Computed values

Formula & Space group & Case & Functional & Remark & net spin moment [μB per atom] & lab value \\
\hline
AlCo$_2$Mn & #221 & - & PBEsol & - & 1.0 & AlCo2Mn (B2, Pm-3m): saturation moment per atom 0.72 μB (film, 298 K, Brillouin light scattering) \\
NpAsS & P4/nmm & - & PBEsol & - & 1.2 & - \\
manganic oxide (Mn$_2$O$_3$) & #167 & - & PBEsol & - & 0.0 & - \\
Mn$_3$CdSe$_2$Te$_2$ & #160 & - & TASK & not the ground state & 1.9 & - \\
gallium iron oxide (FeGaO$_3$) & #194 & +−+− spin arrangement & HSE06 & - & 0.0 & FeGaO3 (orthorhombic Pc2_1n, Pna21): saturation moment per atom 0.09 μB (ceramic, 5 K, vibrating sample magnetometry) \\
manganese aluminum germanide (MnAlGe) & #59 & 90° magnetic spiral & PBEsol & - & 0.0 & MnAlGe (Cu2Sb type, P4/nmm): saturation moment per atom 0.567 μB (spontaneous moment) \\
PtCo$_8$Nb$_3$ & #156 & at a pressure of 3 GPa & r2SCAN & - & 1.1 & - \\
CuCoRu$_6$ & #200 & - & r2SCAN-L & doubtful & 0.2 & - \\